{"compound": "layered perovskite KLaTiO4", "method": "DFT (PBEsol)", "cell length a [Å]": 3.822, "c-axis lattice parameter [Å]": 13.41, "mass density [g/cc]": 4.915, "⟨dNN⟩ [Å]": 2.112, "separation of the closest pair of atoms [Å]": 1.748, "experiment": "a = 3.842, c = 13.47 Å (298 K, X-ray powder diffraction)"}
{"compound": "ordered ZnSe0.5Te0.5", "space_group": "R3m, #160", "system": "antimony substituting for zinc (SbZn) (next to 1 Se and 3 Te), 1 of 14 replaced", "method": "PET-OMat-S (machine-learned potential)", "energy of substitution [eV]": 2.41}
{"compound": "TiTa2NbC4", "space_group": "R3m", "method": "DFT (r2SCAN)", "DOS within ~0.4 eV of EF [states/eV per atom]": 0.308}
{"compound": "ordered Ga2Al0.5In0.5ScO6", "space_group": "P1, #1", "method": "SevenNet-0 (machine-learned potential)", "cell volume per atom [Å³ per atom]": 11.8}
{"compound": "(11-20) CdS surface", "space_group": "P63/mmc, #194", "system": "film 7.6 angstroms in thickness", "method": "DFT (PBE)", "⟨dNN⟩ [Å]": 2.642, "film thickness (nucleus to nucleus) [Å]": 7.037, "separation of the closest pair of atoms [Å]": 2.640}
{"compound": "In3GaAl2As6", "space_group": "P3m1, #156", "system": "neutral hydrogen interstitial defect (H_{i}), periodic cell with 36 atoms", "method": "DFT (PBEsol)", "calculated energy of the lowest unoccupied state relative to the highest occupied state [eV]": 0.000}
{"compound": "ordered Sn0.5Ge0.5Bi2Te4", "space_group": "C2/m, #12", "method": "r²SCAN+rVV10", "formation energy [eV per atom]": -0.23}
{"compound": "ordered Hg0.4Zn0.6S0.8Se0.2", "space_group": "R3m, #160", "method": "DFT (PBEsol)", "remark": "doubtful: the gap is so narrow that the bands may be inverted", "electron effective mass m* [mₑ]": 0.06}
{"compound": "SnSi4C5", "space_group": "R3m", "method": "PW91", "remark": "doubtful: it includes the strain energy of another functional's geometry", "formation energy [eV per atom]": 0.04}
{"compound": "Cs3P2Br9", "space_group": "P-3m1, #164", "method": "DFT (r2SCAN)", "remark": "doubtful", "electron effective mass m* [mₑ]": 0.39}
{"compound": "bulk Janus 3R-MoSSe", "system": "ultrathin sheet, 3-layer", "method": "MACE-MPA-0+D3(BJ) (machine-learned potential)", "cleavage energy Ecl [J/m2]": 0.58}
{"compound": "(11-20) NbVC surface", "space_group": "P3m1, #156", "system": "film 6.0 angstroms in thickness", "method": "WC", "work function Φ [eV]": 2.99}
{"compound": "(001) Sc2AlN3 surface", "space_group": "I4/mmm, #139", "system": "film 6.5 angstroms in thickness", "method": "DFT (PBE)", "EA [eV]": 2.23}
{"compound": "(001) Na surface", "space_group": "Pm-3n, #223", "system": "film 7.5 angstroms in thickness", "method": "DFT (PBE)", "remark": "doubtful", "separation of the closest pair of atoms [Å]": 3.312}
{"compound": "(11-20) hexagonal WN surface", "space_group": "P-6m2, #187", "system": "film 8.6 angstroms in thickness", "method": "WC", "work function Φ [eV]": 4.56, "experiment": "WN (phase not stated): work function 5 eV (capacitor top electrode material)"}
{"compound": "ε-GaTe", "space_group": "P-6m2, #187", "system": "ultrathin sheet, 3-layer", "method": "PBE+D3(BJ)", "⟨dNN⟩ [Å]": 2.564, "z_max − z_min of the atomic positions [Å]": 21.61, "average spacing between adjacent layers [Å]": 8.297}